With DFT-PBEsol, we obtain for the (110) facet of zinc blende gallium phosphide (7.8 Å film) a VBM depth below vacuum of 5.4 eV. When the (110) surface of GaP (F-43m) is measured, the ionisation energy is 6.01 eV ((110) face). Calculations on the (0001) surface of α-quartz GeO2 (space group P3221) (9.5 Å film) with DFT (r2SCAN) yield a VBM depth below vacuum of 8.6 eV. With PBE+D4, we obtain for the (110) facet of tetragonal SrCaSbI (space group P4/mmm, No. 123) (13.2 Å film) a VBM depth below vacuum of 3.6 eV. With HSE06@PBE, we obtain for the (001) facet of tetragonal HfZrO4 (HZO) (space group P-42_1m, No. 113) (6.4 Å film) a VBM depth below vacuum of 7.5 eV. With DFT (r2SCAN), we obtain for the (11-20) facet of rhombohedral NaLiCl2 (space group R-3m, No. 166) (11.3 Å film) a VBM depth below vacuum of 6.8 eV. Calculations on the (001) surface of ZnWO4 (space group P2/c) (5.0 Å film) with DFT-PBEsol yield a VBM depth below vacuum of 7.9 eV. With DFT-PBE, we obtain for the (110) facet of tetragonal Mg3Zn2O5 (space group I4/mmm, No. 139) (4.3 Å film) a VBM depth below vacuum of 5.1 eV. Calculations on the (11-20) facet of trigonal Zn2SeTe (space group P3m1, No. 156) (4.2 Å film) with DFT-PBE yield a VBM depth below vacuum of 5.8 eV.